Computed values

DFT-PBEsol gives PdPt₄ in C2/m a theoretical band gap of 0.00 eV.
DFT-HSE06 predicts that rock-salt SnSe (remark: doubtful: the step to a band edge, which was taken from another method's bands, may not hold here) has a theoretical band gap of 0.00 eV. In experiments on SnSe (phase not stated), the band gap is 0.9 eV (indirect, bulk).
WC predicts that PtRu in P4/mmm ((001) biaxial strain, ε = +0.8%) has a theoretical band gap of 0.00 eV.
DFT-PBE predicts that Ti4CrN5 in R-3m (at 3 GPa) has a theoretical band gap of 0.00 eV.
DFT-PBE predicts that CoIr₂Ru in C2/m has a theoretical band gap of 0.00 eV.
HSEsol predicts that SrC2N2S2 in C2/c (-1.6% uniaxial strain along [010]) has a theoretical band gap of 4.81 eV.
RPBE gives Al₆InSb₇ in R3m a theoretical band gap of 0.66 eV.
DFT-PBE gives Ge₃Pb₅O₈ in Imm2 a theoretical band gap of 0.83 eV.
DFT-PBEsol predicts that CdPb₃S₄ in R-3m ((0001) biaxial strain, ε = +3%) has a theoretical band gap of 0.55 eV.
HSE06@PBE gives NbTaLi₂O₆ in R-3 ((10-10) biaxial strain, ε = -1%) a theoretical band gap of 4.77 eV.
MS2 gives MoWS₄ in P-6m2 a theoretical band gap of 0.82 eV. When MoWS4 (alloy, P63/mmc) is measured, the band gap is 1.4 eV (photoluminescence at ambient conditions).
DFT-PBE predicts that beta-Si₃N₄ (+1% axial strain along [0001] at fixed cross-section) has a theoretical band gap of 4.05 eV. Experiment gives unstrained Si3N4 (amorphous) a band gap of 5.0 eV (298 K).
GW (G₀W₀@PBE) predicts that wurtzite AlAs in P6₃mc ((0001) biaxial strain, ε = +1%) has a theoretical band gap of 2.28 eV. In the lab, unstrained AlAs (sphalerite, F-43m) shows a band gap of 2.23 eV (298 K).
DFT-HSE06 predicts that AlBN2 in P-6m2 (at 3 GPa) has a theoretical band gap of 3.29 eV.
HSE06@PBE gives SnGeSi6 in P-42m (+1.5% uniaxial strain along [110]) a theoretical band gap of 0.66 eV.
HSE06@PBE gives scheelite-type NaO₄I in I4₁/a a theoretical band gap of 3.93 eV.
DFT-PBEsol gives orthorhombic ZnSiN₂ a theoretical band gap of 3.40 eV.
HSEsol gives wurtzite GaAs in P63mc (remark: doubtful: the result may owe much to the strain of another method's geometry) a theoretical band gap of 0.92 eV. When GaAs (phase not stated) is measured, the band gap is 1.4 eV (cesiated surface).
DFT-r2SCAN gives Al₄SeS₃ in Pm a theoretical band gap of 2.03 eV.
revPBE predicts that Ru₃LaBa₂O₉ in P-3m1 has a theoretical band gap of 0.00 eV.
DFT-HSE06 predicts that V₂HfO₇ in Pa-3 ((111) in-plane biaxial strain of +2.4%, no out-of-plane cell relaxation) has a theoretical band gap of 3.93 eV.
HSE06@PBE predicts that orthorhombic TaLaO₄ has a theoretical band gap of 5.27 eV.
rSCAN gives Bi₂Hg₃ in P-3m1 a theoretical band gap of 0.00 eV.
DFT (LDA) predicts that ZrNbTi2Ge2Si6 in C2 has a theoretical band gap of 0.00 eV.
PBE+D2 predicts that SnSiSe₂F₂ in Pmn2₁ has a theoretical band gap of 1.20 eV.
HSE06@PBE predicts that GaBiO₃ in I4/mcm (external pressure of 9 GPa) has a theoretical band gap of 2.55 eV.
rev-vdW-DF2 gives Sn₃HfO₈ in Cmmm (external pressure of 1.5 GPa) a theoretical band gap of 1.06 eV.
rev-vdW-DF2 predicts that hexagonal ZnS (wurtzite-type initial configuration) has a theoretical band gap of 2.20 eV. When it is measured, the band gap is 3.91 eV (2H, 2 K, gap at Gamma).
PBE+D3(BJ) predicts that MoW₃S₇Se in P3m1 ((0001) in-plane biaxial strain of +2%, no out-of-plane cell relaxation) has a theoretical band gap of 0.19 eV.
DFT-PBE predicts that Au₂P₃ in C2/m has a theoretical band gap of 0.00 eV.
DFT (LDA) predicts that Sn₃TiS₄Se₄ in C2/m ((010) in-plane biaxial strain of +3%, no out-of-plane cell relaxation) has a theoretical band gap of 0.00 eV.
HSE06@PBE gives GeSiO₄ in C2 (-0.5% strain applied along the [001] axis) a theoretical band gap of 6.03 eV.